First-principles data

r2SCAN+rVV10 predicts that Ag3Al5S9 (P1) (ISPIN = 1) has a volume of 21.2 Å³ per atom. r2SCAN+rVV10 gives Rb2Sn2O3 (R-3m) a volume of 22.6 Å³ per atom. Experiment gives it a volume of 23.07 Å³/atom (diffraction). r2SCANh gives CuMg22InMo8N32 (Cm) a volume of 12.8 Å³ per atom. r2SCAN predicts that Ni2AlSi (P4/mmm) has a volume of 11.3 Å³ per atom. r2SCAN gives La3SmInSbAs3 (P4/nmm) a volume of 29.8 Å³ per atom. r2SCAN predicts that KSc20Se30 (P2/m) has a volume of 26.6 Å³ per atom. r2SCAN+D4 predicts that ZrTe2 (P-3c1) has a volume of 33.4 Å³ per atom. PBEsol gives TaPt (Pmma) a volume of 15.9 Å³ per atom. r2SCAN+U gives Mg3NiO4 (Cm) a volume of 11.9 Å³ per atom. r2SCAN predicts that Hf3GaC2 (P6_3/mmc) has a volume of 15.0 Å³ per atom. r2SCAN+U predicts that Sm6WMo5O18 (P2_1) has a volume of 12.8 Å³ per atom. r2SCAN predicts that Ni2AlGe (P2_1) has a volume of 12.2 Å³ per atom. r2SCAN+rVV10 gives BaHfTe3 (Pnma) a volume of 33.3 Å³ per atom. r2SCAN+rVV10 gives CaLa3N (Pm-3m) a volume of 29.3 Å³ per atom. r2SCAN gives CmGa15As16 (I-43m) a volume of 23.5 Å³ per atom. r2SCAN gives MoAg55Al8 (P4/mmm) a volume of 17.0 Å³ per atom.